Computed values

r2SCAN+SOC gives V2Sn (I4/mmm) (+2% biaxial strain in the (100) plane) a volume per atom of 16 A^3/atom.
rVV10 gives Sr4BrCl3I4 (#1) a volume per atom of 39 A^3/atom.
DFT (r2SCAN) gives Ba3Sc2Cu2O5S2 (#139) a volume per atom of 17 A^3/atom.
PET-OMAD-S (machine-learned potential) predicts that Sc2Te3 (C2/c) (at 6 GPa) has a volume per atom of 25 A^3/atom. Measurements on Sc2Te3 (Fddd) at ambient pressure find a volume of 29.41 Å³/atom (298 K, diffraction).
DFT (PBEsol) gives GaIn3As3Sb (#156) a volume per atom of 28 A^3/atom.
DFT (PBEsol) predicts that YNiGa (#187) has a volume per atom of 18 A^3/atom.
r2SCAN+D3(BJ) predicts that K2ZrTeO6 (#225) has a volume per atom of 13 A^3/atom.
PET-OMAD-S+D3(BJ) (machine-learned potential) predicts that Ca5P8 (#12) has a volume per atom of 21 A^3/atom.
PET-OMat-S (machine-learned potential) gives Y4PSb3 (#65) a volume per atom of 28 A^3/atom.
SevenNet-l3i5 (machine-learned potential) predicts that Mg2CoPtCu4 (#139) (remark: not the ground state) has a volume per atom of 14 A^3/atom.
DFT (PBEsol) gives cinnabar HgTe a volume per atom of 30 A^3/atom. In experiments on HgTe (F-43m), the volume is 33.50 Å³/atom (diffraction).
SG4 predicts that ScNiSn (#186) has a volume per atom of 18 A^3/atom. In experiments on ScNiSn (Pnma), the volume is 18.03 Å³/atom (diffraction).
AM05 gives MgV2Ga4 (#139) a volume per atom of 15 A^3/atom.
BEEF-vdW gives CuAl2-type Ta2Ni (#140) (-3% (001) biaxial strain) a volume per atom of 15 A^3/atom. In experiments on unstrained Ta2Ni (I4/mcm), the volume is 15.55 Å³/atom (diffraction).
DFT (r2SCAN) predicts that Cu2CdTiS2Te2 (#42) (at 2 GPa) has a volume per atom of 23 A^3/atom.
TPSS predicts that Sr2AuP (#166) has a volume per atom of 32 A^3/atom.
r2SCAN+D3(BJ) predicts that Cs3H2F (#71) has a volume per atom of 30 A^3/atom.
r2SCAN+D3(BJ) gives Cd2Si (#225) a volume per atom of 22 A^3/atom.
MACE-MPA-0 (machine-learned potential) predicts that HfTi2NbN4 (#156) has a volume per atom of 10 A^3/atom.
BEEF-vdW gives Sn4Se5Te3 (P3m1) a volume per atom of 30 A^3/atom.
PET-MAD-S 1.6 (machine-learned potential) gives AgInAl3 (#107) a volume per atom of 20 A^3/atom.
DFT (PBEsol) predicts that ScSbS3 (R3c) has a volume per atom of 23 A^3/atom.
optPBE-vdW predicts that Nb4VRu (#123) has a volume per atom of 17 A^3/atom.
r2SCAN+D3(BJ) gives Cd2OS (#122) a volume per atom of 20 A^3/atom.